[PBEsol] trigonal Nb2C in P-3m1: volume = 13.8 Å³ per atom
[r²SCAN] Ti2GeSi3 in C2: volume = 14.4 Å³ per atom
[PET-OMAD-S+D3(BJ) (machine-learned potential)] tetragonal SrCa in P4/mmm: volume = 43.0 Å³ per atom
[r²SCAN] rock-salt TiN in Fm-3m: volume = 9.5 Å³ per atom; vs measured: volume = 9.49 Å³/atom (diffraction)
[PET-MAD-S 1.6 (machine-learned potential)] CuAu-ordered GaAlAs2 in P-4m2: volume = 22.9 Å³ per atom
[MACE-MPA-0 (machine-learned potential)] monoclinic Ti4CN in C2/m: volume = 13.1 Å³ per atom
[PBE+D3(BJ)] normal spinel MgGa2O4: volume = 10.7 Å³ per atom
[PBEsol] half-Heusler TaFeSb in F-43m: volume = 17.0 Å³ per atom
[PBEsol] orthorhombic MgCdZn2O4 in Amm2: volume = 13.5 Å³ per atom
[r²SCAN] ZnIn2Te3Se in Cm: volume = 32.8 Å³ per atom
[GFN1-xTB (tight binding)] trigonal Cu6BrCl5 in P31m: volume = 21.4 Å³ per atom
[PET-MAD-S 1.6 (machine-learned potential)] monoclinic CdPb3Sn2S6 in Pm: volume = 25.2 Å³ per atom
[PBEsol] orthorhombic Cs5Rb6NaO12 in Pmm2: volume = 22.9 Å³ per atom
[PBEsol] monoclinic ScInTa2O8 in Cm: volume = 12.8 Å³ per atom
[PBE] monoclinic In2GaAlAs4 in Cm: volume = 26.6 Å³ per atom
[PET-MAD-S 1.6 (machine-learned potential)] monoclinic Na2LiSc3N3Cl3 in Cm: volume = 15.5 Å³ per atom
[vdW-DF2] Pb2CaWO6 in I4/m: volume = 15.4 Å³ per atom
[PBEsol] tetragonal Cs2SnBr2I4 in I4/mmm: volume = 40.6 Å³ per atom
[PBEsol] Ti2MoNiSi4 in Pm: volume = 13.9 Å³ per atom
[AM05] orthorhombic Li9Sb2As in Cmcm: volume = 18.4 Å³ per atom
[PET-OMat-S (machine-learned potential)] rock-salt PbSe: volume = 30.0 Å³ per atom; vs measured: volume = 28.67 Å³/atom (298 K, diffraction)
[LDA] orthorhombic Cu2GeSe3 in Imm2: volume = 21.3 Å³ per atom; vs measured: Cu2GeSe3 (Cc): volume = 21.48 Å³/atom (293 K, diffraction)
[PBE] rhombohedral InBP2 in R3m: volume = 18.5 Å³ per atom
[PBE] orthorhombic ScTaO4 in Cmc21: volume = 13.1 Å³ per atom